crystal, symmetry, functional, unit cell dimension a [Å], unit-cell edge length b [Å], unit cell dimension c [Å], measured
CsSCN, Pnma, AM05, 8.173, 6.585, 8.455, "a = 7.978, b = 6.332, c = 8.332 Å (diffraction, on the paper's own axes)"